| Formula | Symmetry | System | Functional | Remark | Result | measured |
|---|---|---|---|---|---|---|
| hexagonal La$_{2}$Ni$_{3}$Sn | P-6m2, No. 187 | - | HISS | - | electronic DOS in a window of about ±0.2 eV centered on the Fermi energy 0.445 states/eV per atom | - |
| tetragonal BaMn$_{2}$Sb$_{2}$O | P4/mmm, No. 123 | in the unit cell of BaMn$_{2}$As$_{2}$O | AM05+U+SOC | - | net magnetic moment μ 0.00 Bohr magnetons per atom | - |
| cubic LiCuTe | F-43m, No. 216 | - | DFT-HSE06 | - | theoretical smallest direct gap 2.126 eV | - |
| rock-salt InAs | Fm-3m, No. 225 | uniaxially strained by -3% along [110] | OFR2 | - | cell volume per atom 22.3 Å³ per atom | unstrained InAs (F-43m): volume = 27.79 Å³/atom (diffraction) |
| Ag2HgSnS3Se | Cm | - | DFT-PBEsol | - | softest optical mode frequency at q = 0 (negative if unstable) 23.68 cm-1 | - |
| orthorhombic RbAuSeS | Pmc2$_{1}$, No. 26 | - | r2SCAN+rVV10 | - | theoretical electronic band gap 1.23 eV | - |
| Mg4TeSe3 | Pm-3m | +1% biaxial strain in the (111) plane | mBEEF | - | cell volume per atom 22.1 Å³ per atom | - |
| LaAgTe2 | P212121 | - | DFT-r2SCAN | - | ΔH$_{f}$ -1.18 eV/atom | - |
| trigonal YScCu$_{2}$O$_{4}$ | P-3m1, No. 164 | - | LDA+U | - | theoretical electronic band gap 3.13 eV | - |
| orthorhombic TaO$_{2}$F | Imma, No. 74 | - | PET-OMAD-S (machine-learned potential) | - | cell volume per atom 15.2 Å³ per atom | - |
| InOCl | Pmmn | - | rev-vdW-DF2 | - | theoretical smallest direct gap 2.529 eV | - |
| cubic LiLuNiSn | F-43m, No. 216 | - | PBEsol+DMFT | - | highest long-lived on-site d-electron moment in the paramagnetic (PM) phase 0.000 μ_B; largest instantaneous d-shell magnetic moment 0.982 μ_B | - |
| Co4NiPtGa6 | I4/mmm | - | DFT (LDA) | - | electronic DOS in a window of about ±0.4 eV centered on the Fermi energy 0.472 states/eV per atom | - |
| trigonal HfV$_{3}$Al$_{2}$C$_{2}$ | P3m1, No. 156 | - | PET-OMat-S (machine-learned potential) | without LO-TO splitting | maximum zone-center phonon frequency (no LO-TO splitting) 657 cm-1 | - |
| SnGe3Si2N8 | R-3m | - | DD-r2SCANH | - | theoretical electronic band gap 3.02 eV | - |
| tetragonal Cs$_{2}$Cd$_{2}$F$_{4}$BrCl | I4mm, No. 107 | - | SevenNet-0 (machine-learned potential) | - | cell volume per atom 27.4 Å³ per atom | - |
| tetragonal VNbO$_{5}$ | P4/nmm, No. 129 | - | HSE06+D3 | - | theoretical smallest direct gap 2.990 eV | - |
| rhombohedral Cd$_{2}$Be$_{5}$Te$_{7}$ | R3m, No. 160 | - | DFT-HSE06 | - | theoretical smallest direct gap 2.513 eV | - |
| orthorhombic LaYPtZn | Amm2, No. 38 | - | DFT-HSE06 | - | theoretical electronic band gap 0.00 eV | - |
| MgCu2S2Se | I-4m2 | - | PET-MAD-S 1.6 (machine-learned potential) | - | ΔH$_{f}$ -0.66 eV/atom | - |
| rhombohedral InGa$_{6}$N$_{7}$ | R3m, No. 160 | - | DFT-r2SCAN | - | direction-averaged hole mass m$_{h}$ (harmonic mean) 0.586 m_e | - |
| tetragonal VRuCu$_{2}$ | P4/mmm, No. 123 | - | DFT (LDA) | - | ΔH$_{f}$ 0.02 eV/atom | - |
| monoclinic GaSn$_{3}$C$_{3}$N | Pm, No. 6 | - | AFQMC | - | cohesive energy 4.671 eV/atom | - |
| rhombohedral Ga$_{7}$P$_{2}$As$_{2}$Sb$_{3}$ | R3m, No. 160 | - | DFT-r2SCAN | - | ΔH$_{f}$ -0.31 eV/atom | - |
| trigonal SrSnSO$_{6}$ | P312, No. 149 | - | r2SCAN+rVV10 | - | cell volume per atom 12.7 Å³ per atom | - |
| BaSrBi2O2Se3 | Cm | - | DFT-HSE06 | - | volumetric mass density 6.488 g/cm³; mean NN distance 2.460 Å; unit-cell parameter a 13.89 Å; b 4.146 Å; c-axis length 9.766 Å; cell angle beta (conventional cell) 123.9 deg | - |
| half-Heusler YNiBi | F-43m | at 8 GPa | DFT (LDA) | doubtful: the gap is so narrow that the bands may be inverted | electron effective mass m* 0.66 m_e | - |
| tetragonal InO | I4/mmm, No. 139 | - | DFT (LDA) | - | theoretical electronic band gap 0.57 eV | - |
| antiperovskite Co$_{3}$InN | - | - | DFT (LDA) | - | theoretical electronic band gap 0.00 eV | - |
| rhombohedral TaMo$_{4}$ | R-3m, No. 166 | - | MACE-MPA-0 (machine-learned potential) | - | cell volume per atom 16.1 Å³ per atom | - |
| tetragonal ordered Ga$_{0.2}$Al$_{0.8}$P | I-4, No. 82 | under biaxial strain of +1.6% in the (001) plane | DFT-r2SCAN | - | cell volume per atom 20.8 Å³ per atom | - |
| orthorhombic TaWMoSi$_{6}$ | Fmm2, No. 42 | - | DFT-HSE06 | - | cell volume per atom 13.7 Å³ per atom | - |